Relaxed structures from a DFT study of Au on Be's site in BeO (P63mc)

They can include metastable forms and reference structures, such as a clean host or a free molecule. Learned potentials proposed many of the starting structures, and made any amorphous part.

A periodic cell (AuBe51O52, charge -3), relaxed in r2SCAN with forces of up to 0.48 eV/Å left:
104
Lattice="6.7271 6.991 0 -2.6908 9.3213 0 4.0363 2.3303 8.741" pbc="T T T"
Be 0.013 6.118 0.014
Be 1.327 8.524 0.016
Be 2.782 10.893 0.025
O 1.345 3.862 1.645
O 4.033 3.877 1.634
O 2.689 6.208 1.644
O 5.37 6.224 1.633
O 4.019 8.541 1.647
O 4.031 13.217 1.643
O 0.004 6.154 1.679
O -1.314 8.492 1.684
O 1.347 8.521 1.674
O 0.055 10.861 1.684
O 2.74 10.888 1.682
O 5.385 10.876 1.653
Be -1.366 10.099 2.124
Be 2.683 3.076 2.163
Be 1.346 5.41 2.178
Be 4.036 5.436 2.155
Be -0.002 7.732 2.178
Be 2.685 7.765 2.18
Be 5.347 7.772 2.25
O 6.662 8.573 2.152
Be 1.361 10.088 2.162
Be 4.059 10.089 2.192
Be 2.692 12.434 2.172
Be 5.374 12.419 2.185
Be 4.043 14.784 2.153
Be 6.713 10.111 2.254
O 2.66 3.102 3.812
O 1.336 5.444 3.821
O 4.013 5.442 3.798
O -0.01 7.745 3.838
O 2.669 7.775 3.827
O 1.336 10.078 3.8
O 4.038 10.094 3.832
O 2.668 12.439 3.797
O 5.355 12.437 3.821
O 4.015 14.793 3.788
O 5.291 7.744 3.909
O 8.102 7.738 3.879
O 6.706 10.182 3.907
Be 4.001 3.89 4.333
Be 6.712 8.549 4.278
Be -0.012 10.856 4.348
Be 2.664 10.861 4.328
Be 4.019 13.243 4.322
Be 1.324 3.908 4.381
Be 2.665 6.227 4.351
Be 5.357 6.217 4.369
Be 1.322 8.537 4.361
Be 4.004 8.556 4.432
Be 5.354 10.899 4.416
Be 6.696 13.199 4.401
Be 5.377 15.538 4.361
O 3.949 3.931 5.923
O 2.586 10.828 5.892
O 4.016 13.311 5.879
O 2.641 6.246 5.964
O 5.379 6.235 5.98
O 1.312 8.535 5.998
O 9.389 8.534 5.974
O 3.999 8.551 6.048
O 6.711 8.556 6.005
O 5.352 10.874 6.027
O 8.022 10.908 5.99
O 6.702 13.211 6.022
O 5.377 15.541 6.005
Be 2.619 3.103 6.52
Be 4.004 5.497 6.516
Be 8.049 7.771 6.534
Be 1.311 10.097 6.511
Be 6.688 10.106 6.549
Be 2.665 12.44 6.528
Be 8.034 12.446 6.544
Be 6.706 14.736 6.547
Be 4.023 14.769 6.512
Be 2.672 7.787 6.561
Be 5.359 7.79 6.553
Be 3.967 10.274 6.708
Be 5.156 12.363 6.725
O 3.661 11.884 7.598
O 4.002 5.804 8.052
O 9.07 9.94 8.056
O 6.763 5.419 8.156
O 8.045 7.703 8.191
O 2.63 7.8 8.211
O 5.436 7.756 8.206
O 6.661 10.088 8.204
O 8.124 12.428 8.197
O 6.745 14.766 8.205
O 8.053 17.068 8.154
O 4.087 9.894 8.314
O 5.607 12.443 8.32
Au 4.374 3.681 8.644
Be 5.385 6.184 8.693
Be 6.728 8.539 8.711
Be 9.395 8.551 8.69
Be 8.02 10.858 8.707
Be 2.713 10.969 8.683
Be 3.961 13.123 8.688
Be 9.421 13.239 8.717
Be 5.377 15.501 8.709
Be 8.067 15.571 8.72

A periodic cell (AuBe51O52, charge -3), relaxed in r2SCAN with forces of up to 0.15 eV/Å left:
104
Lattice="6.7271 6.991 0 -2.6908 9.3213 0 4.0363 2.3303 8.741" pbc="T T T"
Be 2.732 10.878 0.007
Be 4.017 13.244 0.001
Au 0.09 1.541 0.146
O 1.366 3.911 1.672
O 4.033 3.871 1.65
O 0.006 6.197 1.661
O 2.7 6.227 1.656
O 5.357 6.198 1.665
O -1.326 8.497 1.657
O 1.334 8.54 1.655
O 4.01 8.549 1.66
O 0.053 10.873 1.665
O 2.718 10.876 1.662
O 5.373 10.905 1.66
O 4.023 13.219 1.655
Be -1.433 10.141 1.993
Be 2.681 3.089 2.185
Be 1.354 5.44 2.18
Be 4.031 5.427 2.182
Be -0.005 7.761 2.185
Be 2.683 7.778 2.181
Be 5.358 7.766 2.238
Be 1.351 10.092 2.177
Be 4.062 10.092 2.188
Be 6.724 10.082 2.178
Be 2.689 12.428 2.177
Be 5.38 12.435 2.183
Be 4.034 14.783 2.175
O 6.68 8.551 2.548
O 2.683 3.097 3.836
O 4.009 5.401 3.828
O 1.353 5.472 3.82
O 0.007 7.74 3.839
O 2.654 7.78 3.83
O 1.377 10.08 3.813
O 4.057 10.092 3.838
O 2.69 12.424 3.819
O 5.368 12.46 3.825
O 4.031 14.775 3.814
O 5.209 7.678 3.954
O 8.189 7.69 3.96
O 6.721 10.274 3.952
Be 6.741 8.544 4.148
Be 2.68 6.23 4.346
Be 2.701 10.85 4.337
Be 4.04 13.234 4.337
Be 1.341 3.926 4.382
Be 4.02 3.866 4.37
Be 5.358 6.192 4.384
Be 1.329 8.541 4.367
Be 3.999 8.533 4.419
Be 0.016 10.842 4.37
Be 5.378 10.912 4.411
Be 6.726 13.201 4.371
Be 5.399 15.532 4.387
O 2.675 10.817 5.939
O 4.07 13.239 5.938
O 4.04 3.882 6
O 2.656 6.24 5.956
O 5.423 6.204 5.99
O 1.33 8.535 6.014
O 6.733 8.56 6.032
O 8.065 10.921 5.995
O 6.723 13.205 6.017
O 5.392 15.512 6.039
O 6.752 17.846 5.992
O 4.016 8.543 6.06
O 5.346 10.894 6.056
Be 2.649 3.084 6.524
Be 4.038 5.497 6.508
Be 8.066 7.773 6.538
Be 1.339 10.098 6.537
Be 6.723 10.099 6.548
Be 2.754 12.388 6.472
Be 8.078 12.438 6.546
Be 4.041 14.75 6.543
Be 2.68 7.768 6.582
Be 5.408 7.772 6.556
Be 4.016 10.101 6.598
Be 5.366 12.437 6.595
Be 6.723 14.753 6.566
O 3.208 12.119 7.898
O 4.009 5.935 7.976
O 9.021 9.888 8.011
O 6.737 5.419 8.181
O 8.052 7.694 8.211
O 2.623 7.838 8.222
O 5.443 7.802 8.219
O 4.059 9.994 8.231
O 6.656 10.122 8.213
O 8.094 12.445 8.191
O 5.493 12.451 8.229
O 6.733 14.761 8.215
O 8.058 17.096 8.18
Be 5.362 6.192 8.725
Be 4.054 8.505 8.737
Be 6.743 8.56 8.721
Be 9.399 8.562 8.724
Be 2.698 10.891 8.719
Be 5.354 10.878 8.729
Be 8.051 10.866 8.722
Be 4 13.185 8.727
Be 9.424 13.237 8.728
Be 5.364 15.511 8.73

A periodic cell (AuBe111O112, charge +1), relaxed in r2SCAN with forces of up to 0.18 eV/Å left:
224
Lattice="-1.3454 11.6517 -4.3705 -9.4179 6.991 4.3705 9.4179 -2.3303 8.741" pbc="T T T"
O -1.347 8.543 -2.721
O -2.703 10.858 -2.712
O 0.01 10.859 -2.712
O -4.055 13.201 -2.711
Be -1.346 10.089 -2.179
Be -2.746 12.394 -2.149
O 0 3.59 -0.585
O -1.397 5.539 -0.533
O -2.705 7.797 -0.535
O 0 7.797 -0.533
O -4.044 10.101 -0.532
O -1.348 10.106 -0.533
O 1.35 10.103 -0.534
O -5.382 12.419 -0.533
O -2.7 12.423 -0.525
O -6.708 14.731 -0.536
Au 0 1.55 -0.197
Be -1.406 4.012 0.02
Be -2.722 6.263 0.007
Be 0 6.258 -0.001
Be -4.039 8.555 0
Be -1.349 8.557 0
Be 1.352 8.555 0.002
Be -5.378 10.875 0.002
Be -2.694 10.869 0.008
Be 0 10.868 0.006
Be -6.718 13.197 -0.001
Be -4.043 13.204 0.007
Be -1.346 13.2 0.005
Be -8.046 15.484 0.007
Be -5.375 15.527 -0.001
Be -9.337 17.749 0.02
O -4.037 3.884 1.648
O -6.702 8.551 1.631
O -4.022 8.553 1.646
O -8.054 10.895 1.632
O -0.007 10.876 1.649
O 2.674 10.88 1.642
O -6.712 13.213 1.646
O -1.347 13.206 1.647
O -5.376 15.536 1.65
O -1.354 3.901 1.661
O 1.353 3.899 1.662
O -5.379 6.212 1.656
O -2.696 6.227 1.659
O 0.001 6.224 1.654
O 2.7 6.222 1.66
O 1.346 8.548 1.653
O 4.037 8.546 1.656
O -1.342 8.551 1.651
O -5.378 10.877 1.652
O -2.692 10.876 1.652
O -9.419 13.208 1.658
O -4.035 13.206 1.652
O -8.065 15.523 1.659
O -0.001 1.553 1.777
Be 1.401 0.743 2.221
Be -2.699 3.109 2.19
Be 2.7 3.108 2.191
Be -0.001 3.169 2.22
Be -4.03 5.436 2.188
Be 4.035 5.427 2.186
Be -1.348 5.46 2.194
Be 1.35 5.459 2.193
Be -5.336 7.766 2.187
Be -2.68 7.777 2.188
Be 0.001 7.778 2.185
Be 2.687 7.771 2.189
Be -6.716 10.104 2.183
Be -4.031 10.102 2.188
Be -1.347 10.102 2.186
Be 1.331 10.101 2.184
Be 3.989 10.097 2.187
Be -5.376 12.431 2.188
Be -2.691 12.427 2.185
Be -0.004 12.426 2.185
Be -8.051 12.47 2.188
Be -9.417 14.766 2.191
Be -6.716 14.763 2.191
Be -4.041 14.754 2.185
Be -8.056 17.074 2.192
O 1.353 0.772 3.845
O 4.041 0.777 3.838
O -2.685 3.102 3.837
O 0 3.112 3.846
O 2.686 3.098 3.838
O 5.379 3.103 3.837
O -6.665 5.342 3.835
O -4.01 5.424 3.835
O -1.335 5.44 3.846
O 1.34 5.435 3.847
O 4.018 5.406 3.836
O -7.656 7.525 3.783
O 5.321 7.671 3.833
O -5.269 7.762 3.835
O -2.659 7.769 3.838
O 0.002 7.765 3.844
O 2.669 7.755 3.837
O 6.309 9.855 3.784
O -6.727 10.099 3.835
O -4.027 10.104 3.838
O -1.351 10.1 3.836
O 1.311 10.098 3.834
O 3.923 10.092 3.834
O -5.372 12.435 3.837
O -2.687 12.43 3.834
O -0.006 12.428 3.834
O -8.022 12.53 3.837
O -6.707 14.788 3.841
O -4.032 14.761 3.834
Be 4.034 -0.774 4.368
Be 2.696 1.552 4.378
Be 5.379 1.557 4.371
Be -1.35 3.883 4.371
Be 1.351 3.879 4.372
Be 4.03 3.869 4.373
Be -5.346 6.193 4.367
Be -2.682 6.217 4.364
Be 0.003 6.217 4.366
Be 2.69 6.206 4.364
Be 5.357 6.161 4.375
Be 6.647 8.427 4.389
Be -6.588 8.531 4.39
Be 1.34 8.548 4.364
Be 4.004 8.524 4.365
Be -3.981 8.551 4.375
Be -1.336 8.551 4.365
Be -5.367 10.883 4.369
Be -2.688 10.879 4.37
Be -0.016 10.876 4.37
Be 2.634 10.878 4.374
Be 5.241 10.861 4.391
Be -8.013 11.003 4.392
Be -4.029 13.202 4.367
Be -1.346 13.198 4.37
Be 1.338 13.201 4.367
Be -6.694 13.252 4.378
Be -5.373 15.548 4.372
Be -2.688 15.513 4.362
O 6.701 -0.771 6.001
O 2.687 1.552 6.023
O 5.377 1.554 6.023
O -1.347 3.882 6.021
O 1.347 3.879 6.021
O 4.03 3.878 6.024
O 6.713 3.893 6.016
O -5.373 6.211 6.02
O -2.688 6.216 6.019
O 2.692 6.21 6.02
O 5.371 6.201 6.026
O -6.708 8.541 6.03
O -4.02 8.547 6.027
O -1.342 8.55 6.022
O 1.344 8.547 6.02
O 4.029 8.539 6.017
O -5.38 10.87 6.018
O -2.691 10.874 6.021
O -0.005 10.873 6.022
O 2.677 10.872 6.025
O -4.039 13.188 6.013
O -1.346 13.2 6.022
O 1.347 13.187 6.014
O -2.698 15.509 6
O 0.002 6.215 6.055
Be -1.374 5.421 6.517
Be 1.375 5.417 6.518
Be 0.001 7.804 6.519
Be 2.69 7.767 6.55
Be 4.029 0.778 6.556
Be 6.716 0.783 6.553
Be 0 3.1 6.551
Be 2.695 3.098 6.558
Be 5.375 3.109 6.558
Be 8.051 3.149 6.559
Be -4.034 5.433 6.553
Be 4.037 5.427 6.559
Be 6.72 5.443 6.557
Be -5.357 7.762 6.563
Be -2.687 7.772 6.555
Be 5.364 7.751 6.562
Be -4.032 10.098 6.558
Be -1.349 10.107 6.556
Be 1.338 10.104 6.558
Be 4.014 10.089 6.562
Be -2.692 12.421 6.556
Be -0.001 12.42 6.558
Be 2.694 12.419 6.557
Be -4.06 14.719 6.556
Be -1.345 14.744 6.553
O 4.024 0.78 8.205
O 6.725 0.777 8.205
O 0 3.104 8.199
O 2.687 3.106 8.206
O 5.371 3.114 8.21
O -4.03 5.444 8.203
O -1.342 5.439 8.211
O 1.342 5.438 8.212
O 4.032 5.437 8.207
O -2.689 7.77 8.203
O 0 7.765 8.213
O 2.69 7.767 8.2
O -1.346 10.095 8.206
O 1.344 10.094 8.207
O -2.692 12.416 8.206
O 0.003 12.414 8.21
O -1.345 14.755 8.205
Be 0 6.215 8.351
Be 5.364 1.561 8.74
Be 1.344 3.86 8.733
Be 4.03 3.884 8.743
Be -2.708 6.23 8.734
Be 2.709 6.225 8.734
Be -1.364 8.557 8.736
Be 1.365 8.555 8.735
Be -2.696 10.871 8.739
Be -0.002 10.869 8.744
Be -1.345 13.185 8.74
O 1.354 3.857 10.371
O -1.363 8.565 10.374
Be 2.716 3.066 10.928
Be -1.498 5.348 10.931
Be 1.498 5.348 10.931
O 0 6.214 10.885
Be 0 7.944 10.932

A periodic cell (AuBe111O112, charge -1), relaxed in r2SCAN:
224
Lattice="-1.3454 11.6517 -4.3705 -9.4179 6.991 4.3705 9.4179 -2.3303 8.741" pbc="T T T"
O -1.346 8.549 -2.719
O -2.699 10.874 -2.707
O 0.013 10.874 -2.707
O -4.041 13.199 -2.708
Be -1.344 10.111 -2.186
Be -2.719 12.413 -2.086
O -0.001 3.543 -0.706
O -1.39 5.521 -0.531
O -2.699 7.793 -0.532
O 0.003 7.789 -0.532
O -4.044 10.093 -0.529
O -1.345 10.107 -0.524
O 1.355 10.093 -0.527
O -5.39 12.425 -0.528
O -6.711 14.739 -0.532
O -2.745 12.396 -0.436
Be -1.35 3.948 -0.015
Be -2.707 6.247 0.005
Be 0.002 6.235 -0.006
Be 1.355 8.549 0.003
Be -4.041 8.55 0.002
Be -1.345 8.555 0.001
Be -5.381 10.876 0.001
Be -2.701 10.861 0.033
Be 0.012 10.86 0.034
Be -6.725 13.198 0.003
Be -4.052 13.202 0.033
Be -8.055 15.505 0.005
Au 0.007 1.558 0.103
O -6.691 8.563 1.605
O -8.039 10.897 1.604
O -4.031 3.882 1.653
O -1.339 3.896 1.664
O 1.343 3.895 1.665
O -5.381 6.213 1.657
O -2.695 6.225 1.659
O 0.002 6.221 1.653
O 2.7 6.222 1.662
O -4.026 8.548 1.651
O -1.34 8.546 1.655
O 1.35 8.546 1.656
O 4.041 8.55 1.658
O -5.371 10.882 1.652
O -2.689 10.864 1.677
O -0.001 10.863 1.677
O 2.681 10.879 1.651
O -9.419 13.207 1.655
O -6.719 13.213 1.652
O -4.044 13.213 1.676
O -1.344 13.203 1.662
O -8.066 15.526 1.659
O -5.38 15.539 1.651
O -0.001 1.553 2.175
Be -2.677 3.102 2.186
Be 2.68 3.098 2.185
Be -4.032 5.436 2.188
Be -1.346 5.444 2.187
Be 1.349 5.444 2.189
Be 4.034 5.429 2.188
Be -5.368 7.771 2.191
Be -2.686 7.773 2.19
Be 0.005 7.769 2.186
Be 2.696 7.771 2.192
Be -6.724 10.1 2.17
Be -4.036 10.097 2.195
Be -1.345 10.094 2.201
Be 1.344 10.098 2.196
Be 4.027 10.106 2.192
Be -8.063 12.439 2.192
Be -5.383 12.43 2.196
Be -2.689 12.43 2.188
Be 0.001 12.43 2.188
Be -9.417 14.764 2.188
Be -6.72 14.761 2.192
Be -4.041 14.763 2.197
Be -8.068 17.085 2.188
Be 1.374 0.76 2.285
Be 0.001 3.139 2.285
O -7.695 7.55 3.664
O 6.358 9.884 3.667
O 4.05 0.777 3.842
O -2.681 3.103 3.847
O 2.685 3.098 3.847
O 5.381 3.105 3.837
O -6.678 5.357 3.841
O -4.018 5.428 3.837
O -1.345 5.45 3.842
O 1.35 5.447 3.844
O 4.025 5.413 3.839
O 5.338 7.688 3.838
O -5.289 7.767 3.84
O -2.664 7.774 3.84
O 0.005 7.769 3.837
O 2.681 7.764 3.839
O -6.724 10.101 3.823
O -4.03 10.104 3.843
O -1.348 10.098 3.848
O 1.324 10.099 3.843
O 3.947 10.101 3.84
O -5.375 12.43 3.844
O -2.687 12.429 3.841
O 0 12.429 3.841
O -8.025 12.512 3.842
O -6.708 14.78 3.842
O -4.04 14.758 3.838
O 1.402 0.742 3.933
O 0.002 3.171 3.934
Be 4.039 -0.775 4.373
Be 2.71 1.548 4.403
Be 0.002 1.553 4.356
Be 5.387 1.554 4.371
Be -4.027 3.878 4.37
Be -1.351 3.903 4.402
Be 1.355 3.9 4.403
Be 4.03 3.872 4.371
Be -8.021 6.179 4.355
Be -5.365 6.205 4.364
Be -2.684 6.22 4.37
Be 0.002 6.217 4.373
Be 2.692 6.214 4.371
Be 5.367 6.184 4.373
Be -6.672 8.52 4.355
Be -4.003 8.548 4.375
Be -1.333 8.546 4.375
Be 1.344 8.546 4.372
Be 4.027 8.54 4.362
Be 6.681 8.51 4.354
Be -8.068 10.937 4.355
Be -5.386 10.872 4.369
Be -2.692 10.879 4.374
Be -0.007 10.878 4.374
Be 2.661 10.877 4.379
Be 5.331 10.851 4.354
Be -6.706 13.234 4.379
Be -4.033 13.203 4.373
Be -1.343 13.206 4.37
Be -5.372 15.549 4.377
Be -2.687 15.526 4.355
O 6.696 -0.756 5.977
O 2.702 1.558 6.046
O 5.377 1.562 6.022
O -1.354 3.893 6.043
O 1.36 3.893 6.045
O 4.037 3.882 6.021
O 6.721 3.895 6.018
O -5.378 6.213 6.022
O -2.689 6.22 6.021
O 0.003 6.216 6.024
O 2.695 6.215 6.022
O 5.378 6.209 6.024
O -6.72 8.533 6.034
O -4.027 8.549 6.025
O -1.339 8.547 6.023
O 1.346 8.546 6.02
O 4.037 8.546 6.017
O -5.386 10.868 6.022
O -2.693 10.874 6.023
O -0.003 10.876 6.022
O 2.684 10.874 6.029
O -4.039 13.191 6.02
O -1.344 13.193 6.02
O 1.351 13.194 6.02
O -2.69 15.498 5.976
Be 6.728 0.781 6.541
Be 0.002 3.105 6.55
Be 2.696 7.771 6.546
Be -1.344 14.755 6.54
Be 4.041 0.779 6.567
Be 2.7 3.108 6.568
Be 5.382 3.112 6.559
Be 8.064 3.119 6.561
Be -4.035 5.439 6.551
Be -1.345 5.443 6.563
Be 1.349 5.443 6.565
Be 4.039 5.433 6.555
Be 6.725 5.445 6.557
Be -5.374 7.768 6.558
Be -2.688 7.773 6.551
Be 0.004 7.769 6.557
Be 5.38 7.765 6.556
Be -4.038 10.098 6.557
Be -1.346 10.102 6.554
Be 1.342 10.101 6.556
Be 4.034 10.098 6.558
Be -2.69 12.426 6.558
Be 0.002 12.427 6.558
Be 2.697 12.423 6.559
Be -4.036 14.745 6.56
O 4.034 0.78 8.215
O 6.726 0.782 8.194
O 0.002 3.102 8.191
O 2.697 3.106 8.208
O 5.376 3.115 8.211
O -4.036 5.442 8.198
O -1.344 5.442 8.206
O 1.348 5.441 8.207
O 4.04 5.434 8.2
O -2.691 7.774 8.188
O 0.003 7.771 8.201
O 2.698 7.772 8.186
O -1.347 10.104 8.198
O 1.343 10.103 8.2
O -2.69 12.42 8.208
O 0.001 12.419 8.21
O -1.343 14.754 8.194
Be 2.693 1.555 8.744
Be 5.388 1.555 8.74
Be 1.345 3.874 8.726
Be 4.034 3.885 8.747
Be -2.697 6.225 8.726
Be 2.702 6.222 8.725
Be -1.352 8.552 8.724
Be 1.357 8.55 8.724
Be -2.691 10.875 8.741
Be -0.003 10.872 8.743
Be -1.344 13.208 8.738
Be 0.002 6.217 8.753
O 1.348 3.845 10.347
O -1.375 8.568 10.345
O 0.002 6.216 10.396
Be 2.695 3.093 10.933
Be -1.401 5.405 10.881
Be 1.406 5.404 10.879
Be 0.002 7.837 10.88

A periodic cell (AuBe111O112, charge -3), relaxed in r2SCAN with forces of up to 0.24 eV/Å left:
224
Lattice="-1.3454 11.6517 -4.3705 -9.4179 6.991 4.3705 9.4179 -2.3303 8.741" pbc="T T T"
O -1.345 8.543 -2.713
O -2.701 10.862 -2.698
O 0.018 10.856 -2.699
O -4.057 13.206 -2.693
Be -1.341 10.118 -2.176
Be -2.697 12.431 -2.099
O -0.004 3.748 -0.849
O -1.42 5.563 -0.517
O -2.707 7.804 -0.523
O 0.004 7.792 -0.523
O -4.059 10.073 -0.523
O -1.345 10.107 -0.513
O 1.373 10.073 -0.517
O -5.419 12.423 -0.523
O -6.71 14.733 -0.526
O -2.844 12.342 -0.395
Be -1.327 3.909 -0.033
Be 0.004 6.223 -0.004
Be -2.716 6.257 0.023
Be -4.05 8.548 0.012
Be 1.362 8.542 0.009
Be -1.344 8.559 0.006
Be -5.379 10.879 0.002
Be -2.716 10.856 0.048
Be 0.028 10.86 0.043
Be -6.733 13.195 0.013
Be -4.068 13.197 0.047
Be -8.051 15.498 0.016
Be -5.369 15.528 0.005
Au 0.032 1.628 0.093
O -6.686 8.571 1.588
O -8.009 10.896 1.563
O -4.037 3.887 1.66
O -1.364 3.93 1.654
O 1.372 3.93 1.661
O -5.388 6.216 1.668
O -2.705 6.235 1.675
O 0.004 6.227 1.662
O 2.714 6.233 1.678
O -4.031 8.547 1.661
O -1.34 8.542 1.663
O 1.357 8.542 1.666
O 4.049 8.555 1.668
O -2.687 10.848 1.696
O 0.005 10.847 1.694
O -5.358 10.886 1.651
O 2.685 10.88 1.659
O -9.419 13.202 1.659
O -6.721 13.211 1.66
O -4.053 13.222 1.695
O -1.343 13.183 1.696
O -8.066 15.517 1.669
O -5.388 15.541 1.658
Be 0.001 2.974 1.819
Be 1.335 0.788 2.231
Be -2.661 3.108 2.195
Be 2.668 3.103 2.196
Be -4.035 5.439 2.198
Be -1.339 5.437 2.197
Be 1.347 5.436 2.199
Be 4.038 5.431 2.195
Be -5.383 7.775 2.216
Be -2.69 7.774 2.2
Be 0.007 7.765 2.191
Be 2.706 7.773 2.202
Be -6.716 10.102 2.16
Be -4.034 10.097 2.204
Be -1.342 10.092 2.206
Be 1.349 10.097 2.203
Be 4.042 10.112 2.209
Be -8.069 12.421 2.222
Be -5.38 12.433 2.205
Be -2.674 12.435 2.172
Be -0.011 12.434 2.171
Be -9.417 14.757 2.199
Be -6.721 14.756 2.202
Be -4.046 14.767 2.208
Be -8.07 17.084 2.198
O -0.012 1.561 2.54
O -7.646 7.488 3.598
O 6.334 9.844 3.619
O 5.387 3.108 3.841
O -4.019 5.43 3.846
O 4.029 5.411 3.846
O 5.339 7.675 3.848
O -2.663 7.782 3.848
O 0.008 7.775 3.845
O 2.688 7.771 3.848
O -6.704 10.111 3.802
O 3.954 10.109 3.85
O 0.008 12.425 3.85
O -4.042 14.759 3.849
O 4.079 0.774 3.851
O -2.686 3.105 3.858
O 2.694 3.1 3.859
O -6.671 5.333 3.852
O -1.351 5.468 3.852
O 1.361 5.465 3.855
O -5.283 7.771 3.853
O -4.028 10.106 3.852
O -1.345 10.099 3.856
O 1.331 10.1 3.851
O -5.367 12.433 3.854
O -2.69 12.427 3.851
O -7.995 12.55 3.857
O -6.694 14.788 3.853
O 1.492 0.696 3.969
Be 0.006 1.601 4.143
O 0.004 3.229 4.104
Be -8.093 10.874 4.342
Be 4.045 -0.775 4.378
Be 2.722 1.54 4.412
Be 5.394 1.555 4.373
Be -1.333 3.902 4.414
Be 1.341 3.9 4.414
Be 4.027 3.869 4.377
Be -8.035 6.194 4.361
Be -5.375 6.213 4.368
Be -2.685 6.223 4.372
Be 0.006 6.21 4.373
Be 2.696 6.217 4.374
Be 5.37 6.182 4.38
Be -6.765 8.534 4.371
Be -1.331 8.548 4.376
Be 1.35 8.549 4.374
Be 6.703 8.532 4.363
Be -4.013 8.551 4.382
Be 4.044 8.551 4.366
Be -5.39 10.873 4.374
Be -2.693 10.883 4.375
Be -0.003 10.881 4.373
Be 2.675 10.88 4.384
Be -6.696 13.24 4.396
Be -4.028 13.203 4.378
Be -1.341 13.206 4.355
Be 1.348 13.203 4.379
Be -5.364 15.552 4.388
O 6.696 -0.748 5.964
O 5.373 1.567 6.022
O 4.046 3.884 6.029
O 6.723 3.893 6.022
O -5.377 6.213 6.03
O -2.693 6.225 6.024
O 0.005 6.217 6.026
O 2.703 6.221 6.025
O 5.38 6.203 6.03
O -1.336 8.548 6.022
O 1.35 8.547 6.02
O 4.042 8.548 6.022
O -4.02 8.554 6.03
O -5.378 10.873 6.029
O -2.69 10.874 6.026
O -0.001 10.874 6.022
O 2.68 10.876 6.032
O -4.032 13.193 6.027
O -1.342 13.185 6.019
O 1.35 13.191 6.027
O -2.681 15.489 5.96
O 2.713 1.563 6.063
O -1.383 3.909 6.08
O 1.392 3.907 6.08
O -6.695 8.542 6.053
Be 6.728 0.783 6.534
Be 0.003 3.089 6.497
Be -2.691 7.774 6.548
Be 2.706 7.773 6.544
Be -1.342 14.752 6.535
Be 4.041 0.782 6.573
Be 2.705 3.108 6.577
Be 5.386 3.113 6.566
Be 8.074 3.101 6.588
Be -4.039 5.44 6.554
Be -1.349 5.443 6.568
Be 1.357 5.441 6.568
Be 4.044 5.432 6.56
Be 6.728 5.442 6.567
Be -5.376 7.772 6.565
Be 0.007 7.767 6.552
Be 5.387 7.766 6.564
Be -4.04 10.1 6.56
Be -1.344 10.104 6.552
Be 1.344 10.105 6.556
Be 4.037 10.105 6.565
Be -2.687 12.427 6.56
Be 0.003 12.426 6.562
Be 2.698 12.426 6.565
Be -4.023 14.753 6.573
O 4.036 0.782 8.221
O 6.714 0.792 8.177
O 0.002 3.098 8.18
O 2.704 3.101 8.217
O 5.369 3.119 8.219
O -4.027 5.442 8.201
O -1.343 5.447 8.205
O 1.351 5.444 8.205
O 4.036 5.427 8.203
O -2.689 7.775 8.176
O 0.004 7.774 8.188
O 2.702 7.771 8.174
O -1.346 10.107 8.191
O 1.336 10.106 8.194
O -2.687 12.415 8.212
O 0.002 12.412 8.215
O -1.342 14.74 8.19
Be 6.755 -0.787 8.738
Be 5.394 1.556 8.746
Be -1.332 3.87 8.715
Be 1.341 3.865 8.711
Be -2.693 6.228 8.724
Be 0.005 6.218 8.745
Be 2.703 6.224 8.721
Be -1.357 8.554 8.708
Be 1.365 8.552 8.709
Be -2.688 10.874 8.749
Be -1.342 13.208 8.743
Be 4.03 3.883 8.759
Be -0.004 10.868 8.752
O 1.341 3.83 10.322
O -1.4 8.568 10.303
O 0.004 6.218 10.366
Be 0.005 7.852 10.848
Be 2.685 3.099 10.948
Be -1.391 5.406 10.873
Be 1.404 5.4 10.866
